DFT-r2SCAN gives MoNb2W3 (No. 123) an a-axis length of 3.200 Å, a unit-cell parameter c of 9.642 Å, a density of 14.01 g cm⁻³ and a mean nearest-neighbor separation of 2.764 Å.
DFT-HSE06 gives RbKHgTe (No. 216) an a-axis length of 8.550 Å, a density of 4.811 g cm⁻³ and a mean nearest-neighbor separation of 3.702 Å.
DFT-r2SCAN predicts that CuCd2GaTe4 (No. 121) has an a-axis length of 6.257 Å, a unit-cell parameter c of 12.72 Å, a density of 5.792 g cm⁻³ and a mean nearest-neighbor separation of 2.667 Å.
DFT-HSE06 predicts that NaKInGaF6 (No. 216) has an a-axis length of 8.406 Å, a density of 4.033 g cm⁻³, a mean nearest-neighbor separation of 2.158 Å, a shortest center-to-vertex distance in the Ga coordination polyhedron of 1.904 Å and a largest Ga–ligand distance in the first coordination shell of 1.904 Å.
DFT-r2SCAN predicts that LaYO3 (No. 156) (-1.5% biaxial strain in the (0001) plane) has an a-axis length of 3.744 Å, a unit-cell parameter c of 6.094 Å, a density of 6.192 g cm⁻³, a mean nearest-neighbor separation of 2.320 Å, a shortest center-to-vertex distance in the O coordination polyhedron of 2.213 Å and a largest O–ligand distance in the first coordination shell of 3.140 Å.
DFT-HSE06 gives rock-salt SnTe (No. 225) an a-axis length of 6.354 Å, a density of 6.376 g cm⁻³, a mean nearest-neighbor separation of 3.177 Å and a mean Sn–neighbor distance (6 nearest neighbors) of 3.177 Å. In experiments on it, a = 6.304 Å (NaCl structure) and the density is 6.5 g/cm³.
DFT-r2SCAN gives SnGe5Si2 (No. 35) an a-axis length of 8.091 Å, a b-axis length of 8.110 Å, a unit-cell parameter c of 5.728 Å, a density of 4.754 g cm⁻³ and a mean nearest-neighbor separation of 2.458 Å.
DFT-r2SCAN gives PtGe2 (No. 58) (-2% biaxial strain in the (001) plane) an a-axis length of 5.649 Å, a b-axis length of 6.107 Å, a unit-cell parameter c of 3.081 Å, a density of 10.64 g cm⁻³, a mean nearest-neighbor separation of 2.488 Å and a shortest center-to-vertex distance in the Ge coordination polyhedron of 2.484 Å. Measurements on PtGe2 (Pnnm) find a = 5.779, b = 6.197, c = 2.914 Å (diffraction, on the paper's own axes).
DFT-PBEsol predicts that HfGeTe (No. 129) has an a-axis length of 3.837 Å, a unit-cell parameter c of 8.447 Å, a density of 10.11 g cm⁻³ and a mean nearest-neighbor separation of 2.827 Å. In the lab, it shows a = 3.87, c = 8.5 Å (tetragonal) and a density of 9.88 g/cm³ (tetragonal, X-ray density).
r²SCAN+D3(BJ) predicts that Ga7AlS8 (No. 156) (-0.5% uniaxial strain along [11-20]) has an a-axis length of 3.575 Å, a unit-cell parameter c of 31.16 Å, a density of 3.727 g cm⁻³, a mean nearest-neighbor separation of 2.320 Å, a shortest center-to-vertex distance in the S coordination polyhedron of 2.303 Å and a largest S–ligand distance in the first coordination shell of 2.330 Å.
DFT-r2SCAN gives Al3BN4 (No. 215) an a-axis length of 4.192 Å, a density of 3.330 g cm⁻³, a mean nearest-neighbor separation of 1.739 Å, a shortest center-to-vertex distance in the B coordination polyhedron of 1.658 Å and a largest B–ligand distance in the first coordination shell of 1.658 Å.
DFT-r2SCAN predicts that Sc6N3S2O (No. 12) has an a-axis length of 5.760 Å, a b-axis length of 9.955 Å, a unit-cell parameter c of 5.896 Å, a density of 4.066 g cm⁻³, a mean nearest-neighbor separation of 2.282 Å and a lattice parameter β (conventional cell) of 108.8 deg.
DFT-r2SCAN predicts that SnHgS2 (No. 164) has an a-axis length of 3.657 Å, a unit-cell parameter c of 9.225 Å, a density of 5.958 g cm⁻³, a mean nearest-neighbor separation of 2.845 Å and a mean Hg–neighbor distance (12 nearest neighbors) of 3.721 Å.
DFT-r2SCAN gives GaAl3N3As (No. 8) (at 8 GPa) an a-axis length of 12.08 Å, a b-axis length of 3.284 Å, a unit-cell parameter c of 5.690 Å, a density of 4.397 g cm⁻³, a mean nearest-neighbor separation of 1.947 Å and a shortest center-to-vertex distance in the N coordination polyhedron of 1.872 Å.
DFT-PBEsol predicts that K2PtS2 (No. 71) has an a-axis length of 3.607 Å, a b-axis length of 6.988 Å, a unit-cell parameter c of 9.381 Å, a density of 4.739 g cm⁻³ and a mean nearest-neighbor separation of 2.707 Å. In experiments on it, a = 3.59 Å (diffraction, on the paper's own axes).
DFT-r2SCAN gives TiNb2 (No. 65) an a-axis length of 4.611 Å, a b-axis length of 14.01 Å, a unit-cell parameter c of 3.282 Å, a density of 7.323 g cm⁻³ and a mean nearest-neighbor separation of 2.810 Å.